r²SCAN+D3(BJ) gives CuGaO2 (Pna21) a computed band gap of 0.23 eV. In experiments on it, the optical gap is 1.47 eV (at an unstated temperature, by diffuse reflectance, on a powder). DFT (LDA) gives ordered Sc0.75In0.25N (Pm-3m) (at a pressure of 20 GPa) a computed band gap of 0.00 eV. hybrid DFT (HSE06) predicts that LaScO3 (lanthanum scandium oxide) (P3m1) has a computed band gap of 5.16 eV. Experiment gives LaScO3 (Pnma) a band gap of 6.0 eV (onset of optical conductivity). DFT (r2SCAN) gives GaAl2AsSb2 (P3m1) (-0.75% (0001) biaxial strain) a computed band gap of 0.70 eV. hybrid DFT (HSE06) gives NaMgAs (P4/nmm) a computed band gap of 1.79 eV. DFT-PBEsol gives Mg3MnO4 (C2/m) ([001] axis strained uniaxially by +0.75%) a computed band gap of 1.46 eV. DFT-PBE gives ordered Cd0.5Zn0.5Te (R3m) (at a pressure of 0.5 GPa) a computed band gap of 0.65 eV. WC predicts that ordered Hf0.5Zr0.5N (P-6m2) ([1-100] axis strained uniaxially by -0.5%) has a computed band gap of 0.00 eV. vdW-DF-C09 predicts that MgZnSSe (P3m1) ([0001] axis strained uniaxially by +1.6%) has a computed band gap of 1.98 eV. DFT (r2SCAN) gives V3Fe3Co2 (P-4m2) (+0.5% (001) biaxial strain) (remark: doubtful) a computed band gap of 0.00 eV. DFT (LDA) predicts that TaWMo2Si8 (Cmm2) (at a pressure of 6 GPa) has a computed band gap of 0.00 eV. DFT-PBE gives Hf2IrAgSn2 (R3m) ([1-100] axis strained uniaxially by -0.8%) a computed band gap of 0.80 eV. SCAN predicts that ordered Hf0.5Zr0.5O2 (Pc) ([010] axis strained uniaxially by +0.8%) has a computed band gap of 4.56 eV. GW (G₀W₀@PBE) predicts that Ag2InScO4 (P-3m1) (+2% biaxial strain in the (0001) plane) has a computed band gap of 1.99 eV. DFT (r2SCAN) gives InGa3Al2As6 (P3m1) (-0.5% biaxial strain in the (11-20) plane) a computed band gap of 0.73 eV. GW (G₀W₀@PBE) predicts that zinc-blende aluminium antimonide has a computed band gap of 1.82 eV. When it is measured, the band gap is 1.6 eV (zincblende, 0 K). SCAN predicts that NbW2MoSi8 (P2/m) has a computed band gap of 0.00 eV. GW (G₀W₀@PBEsol) predicts that TlScS2 (P63/mmc) (+2% (0001) biaxial strain, out-of-plane dimension fixed) has a computed band gap of 1.50 eV. Measurements on unstrained TlScS2 (P63/mmc) find a band gap of 1.51 eV (optical). rSCAN predicts that In3PAsSb (Pm) has a computed band gap of 0.00 eV. DFT (r2SCAN) gives PtSc2SnO6 (P-6m2) a computed band gap of 0.00 eV. GW (G₀W₀@PBEsol) gives rutile stannic oxide (P42/mnm) a computed band gap of 1.93 eV. Experimentally, it has an optical gap of 3.63 eV (powder, diffuse reflectance). GW (G₀W₀@PBE) gives SrZrO3 (P4mm) a computed band gap of 4.96 eV. PBE+U gives CdMnZnS3 (Imm2) (+0.75% (001) biaxial strain) a computed band gap of 2.16 eV. DFT-PBE gives NbSiC2 (P63mc) (at a pressure of 20 GPa) a computed band gap of 0.00 eV.